First-principles data

With MACE-MPA-0 (machine-learned potential), we obtain for PbZnSSe [R3m] an elastic modulus C11 of 51.60 GPa, an elastic modulus C12 of 27.07 GPa, an elastic modulus C13 of 22.03 GPa, an elastic modulus C33 of 57.38 GPa and an elastic modulus C44 of -7.94 GPa.
Calculations on Nb2CN [P4/mmm] (+1.5% strain applied along the [100] axis) with PET-OMat-S (machine-learned potential) yield a volume per atom of 11 Å³ per atom.
With GFN1-xTB (tight binding), we obtain for PtS2 [P-3m1] (+1.6% uniaxial strain along [1-100]) an energy difference ΔE with respect to the unstrained lattice of -192.5 meV/atom and a tension-positive uniaxial stress of -2.789 GPa.
Calculations on Sn2SeTe3 [Pm] (on the lattice of Pt2SeTe3) with PBEsol (remark: doubtful: it relaxed to a cell whose proportions differ from the given one's by over 8%) yield a mean density of states in a window of roughly ±0.2 eV centred on E_F of 0.412 states/eV per atom.
With r²SCAN, we obtain for AuGa3 [Pm-3n] (at 10 GPa) (remark: doubtful) a mean density of states in a window of roughly ±0.2 eV centred on E_F of 0.353 states/eV per atom.
With PBE, we obtain for chalcopyrite LiInSe2 [I-42d] a volume per atom of 27 Å³ per atom.
Calculations on wurtzite ZnO with SevenNet-l3i5+D3(BJ) (machine-learned potential) yield a volume per atom of 12 Å³ per atom. In the lab, it shows a volume of 11.80 Å³/atom (diffraction).
With r²SCAN, we obtain for GaAlNP [R3m] (at 10 GPa) a volume per atom of 14 Å³ per atom.
Calculations on In2GaAlSe6 [P-6m2] with MACE-MPA-0 (machine-learned potential) (remark: without LO-TO splitting) yield a top zone-centre optical mode of 311 cm^-1.
With optB88-vdW, we obtain for Cd4SSeTe2 [P3m1] (-1% strain applied along the [0001] axis) a volume per atom of 32 Å³ per atom.
With r2SCAN+rVV10, we obtain for SbBN2 [Pmmn] a mean density of states in a window of roughly ±0.2 eV centred on E_F of 0.220 states/eV per atom.
With r²SCAN, we obtain for In4N2PSb [Cm] a ΔE_f of 0.1 eV/atom.
Calculations on ZnHfF6 [Fm-3m] (-2.4% isotropic strain within the (110) plane) with PBE yield a volumetric mass density of 4.519 g/cm³, a mean nearest-neighbour distance of 1.996 Å, a shortest bond length from Zn to its first coordination sphere of 1.971 Å, a longest Zn bond length in the first coordination shell of 2.058 Å and an out-of-plane strain normal to (110) of 2.538 %.
With SevenNet-0 (machine-learned potential), we obtain for Be3ZnO4 [Amm2] a lowest optical phonon frequency at Γ (imaginary shown as negative) of 100.5 cm^-1.
Calculations on a sheet of ordered InSe0.75S0.25 with HSE06@PBE yield a calculated E_gap of 2.3 eV.
Calculations on ScIn4GaN6 [C2/m] with PBEsol yield an electron effective mass of 0.10 mₑ.
Calculations on Ge4Sb2BrI [Cm] with PBE yield a ΔE_f of 0.0 eV/atom.
Calculations on HfNb2CrC4 [R3m] with PET-OMat-S (machine-learned potential) yield a bulk modulus K of 248 GPa.
With r2SCAN+rVV10, we obtain for CsLiH4SO5 [Cm] (-3% isotropic strain within the (001) plane) a directionally averaged hole effective mass (harmonic mean) of 3.192 mₑ.
With non-SCC DFTB (tight binding), we obtain for SiO2 [Ima2] (+3% shear strain between [001] and [100]) an energy difference ΔE with respect to the unstrained lattice of 1.013 meV/atom and a τ of 0.645 GPa.
Calculations on ScInAl2O6 [R3] ((11-20) plane strained biaxially by +2%, remaining dimensions unchanged) with PBEsol (remark: without LO-TO splitting) yield a top zone-centre optical mode of 646 cm^-1.
Calculations on TiNF [F-43m] with WC yield a volume per atom of 10 Å³ per atom.
With PBEsol, we obtain for R8 Ge a volumetric mass density of 5.882 g/cm³, a mean nearest-neighbour distance of 2.481 Å, a unit-cell parameter a of 9.848 Å, a c-axis lattice parameter of 5.859 Å and an average distance from the Ge site to its 4 nearest neighbors of 2.489 Å. Experiment gives Ge (Fd-3m) a density of 5.3 g/cm³.
With SevenNet-l3i5 (machine-learned potential), we obtain for Hf3Zr3Al6C10 [P-3m1] a volume per atom of 12 Å³ per atom.
Calculations on Mn2Fe5CoB4 [Pm] with PET-OMat-S (machine-learned potential) yield a lowest optical phonon frequency at Γ (imaginary shown as negative) of 135.9 cm^-1.
Calculations on InGaNAs [R3m] with PBEsol yield a ΔE_f of -0.1 eV/atom.
Calculations on PbSb2O6-type SrSb2O6 [P-31m] (-2.4% biaxial strain in the (0001) plane) with RPBE yield a calculated E_g^dir of 2.985 eV.
With SevenNet-l3i5 (machine-learned potential), we obtain for NbTi3O8 [C222] a Voigt–Reuss–Hill shear modulus of 35.10 GPa, an aggregate Young's modulus Y (VRH) of 97.89 GPa, a ν_H of 0.394, a v_L (polycrystal) of 6.978 km s⁻¹, a polycrystalline shear wave velocity of 2.914 km s⁻¹ and a Debye temperature Θ_D from the average sound velocity of 426.3 K.
Calculations on NaO3I [P2_13] with PBEsol (remark: without LO-TO splitting) yield a top zone-centre optical mode of 773 cm^-1.
With PET-OMat-S (machine-learned potential), we obtain for Ba4Y2ScAlSe10 [Cm] a lowest optical phonon frequency at Γ (imaginary shown as negative) of 32.50 cm^-1.
With PET-MAD-S 1.6 (machine-learned potential), we obtain for SrAl4 [I4/mmm] (remark: without LO-TO splitting) a top zone-centre optical mode of 356 cm^-1.
Calculations on ordered MgS0.6Te0.4 [R3m] with PBE yield a ΔE_f of -1.1 eV/atom.